Computed values

With HSE06, we obtain for a trigonal Sc3HfSn2C2(11-20) slab (P3m1) (5.0 Å thin film) a density of states within about 0.2 eV of the Fermi level of 0.280 states/eV per atom.

With HSE06, we obtain for a monoclinic LaYO4(010) slab (Cm) (5.9 Å thin film) an ionization energy of 4.6 eV.

Calculations on monoclinic Sr2Nb2O7 (strontium pyroniobate) (C2/m) with r²SCAN yield a volume of 18 Å³/atom. In the lab, Sr2Nb2O7 (Cmc21) shows a volume of 13.58 Å³/atom (diffraction).

Calculations on Al on the Ga site (AlGa) (5-fold site) in tetragonal LaZnGa3 (I4mm) (1 of 15 replaced) with r²SCAN yield a substitution energy of 0.2 eV.